Calculated properties

NaSr₂I₅ (Pbam) by HSE06+D3 → volume 35.2 Å³ per atom
NiZn₂ (P6̄2m) by DFT-r2SCAN → volume 12.4 Å³ per atom
La₃Sb₂Se₃ (I4/mmm) by DFT-r2SCAN → volume 29.3 Å³ per atom
Ba₂₄AuIn₁₆P₃₁ (P1) by DFT-r2SCAN → volume 30.5 Å³ per atom
LiFe7Co16Sn7P (R3m) by DFT-r2SCAN → volume 12.9 Å³ per atom
TlLuCl₆ (R3̄) by DFT-r2SCAN → volume 26.5 Å³ per atom
FeAsO₄ (P1̄) by r2SCAN+U → volume 13.7 Å³ per atom; vs expt.: FeAsO4 (P21/c): volume 12.36 Å³/atom (diffraction)
Zr₄CuAl₇ (P2/m) by DFT-r2SCAN → volume 17.2 Å³ per atom
K₇PbPdTa₇O₂₄ (R3m) by r2SCANh → volume 12.6 Å³ per atom
Cu₂₈SiO₄ (P4̄3m) by DFT-r2SCAN → volume 11.9 Å³ per atom
Ra₃SnO (Pm3̄m) by r2SCAN+rVV10 → volume 35.4 Å³ per atom
Cs₃TiS₃ (Cmce) by DFT-r2SCAN → volume 35.4 Å³ per atom
CuTcO4 (Cmcm) by DFT-r2SCAN → volume 13.0 Å³ per atom
Nd₃Cu₂Sc(SO₄)₄(TeO₃)₄ (P1) by r2SCAN+U → volume 13.8 Å³ per atom
Zn2SnSiN4 (Pc) by DFT-r2SCAN → volume 11.8 Å³ per atom
Cu15ZnB16PSe31 (P1) by r2SCANh → volume 16.9 Å³ per atom
FeCo4Ge (Cmme) by DFT-r2SCAN → volume 11.5 Å³ per atom
Y3Pt4Al7 (C2/m) by DFT-r2SCAN → volume 18.2 Å³ per atom
CoTe (P4/nmm) by r2SCAN+rVV10 → volume 22.0 Å³ per atom
HfSb₂ (C2/m) by r2SCAN+rVV10 → volume 24.3 Å³ per atom; vs expt.: HfSb2 (Pnnm): volume 24.00 Å³/atom (diffraction)
Pd2CuHg2 (I4/mmm) by DFT-r2SCAN → volume 17.0 Å³ per atom
Ga₂Ge₂O₇ (P2₁/c) by DFT-r2SCAN → volume 10.8 Å³ per atom
K₂₈H₂₆O (Cm) by r2SCAN+rVV10 → volume 22.7 Å³ per atom
Hf₂Zr₃Nb₃N₈ (Im3̄m) by DFT-r2SCAN → volume 11.4 Å³ per atom
Co₃Ni₂AuTe₂ (P3m1) by DFT-r2SCAN → volume 17.8 Å³ per atom
V₈GaC₄ (C2/m) by r2SCAN+rVV10 → volume 11.1 Å³ per atom
GaCrMo₂O₈ (Cm) by r2SCAN+U → volume 12.3 Å³ per atom
Nb₂Au (P4/nmm) by rev-vdW-DF2 → volume 17.7 Å³ per atom
Bi₂WO₆ (C2/m) by DFT-r2SCAN → volume 13.8 Å³ per atom; vs expt.: volume 14.40 Å³/atom (diffraction)
Sc₅Te₄Se₄ (C2/m) by r2SCAN+rVV10 → volume 27.2 Å³ per atom
Ni₂H (Pbcn) by DFT-r2SCAN → volume 7.7 Å³ per atom
LiBa₂₄Sb₆I₂₉ (C2/m) by HSEsol → volume 49.7 Å³ per atom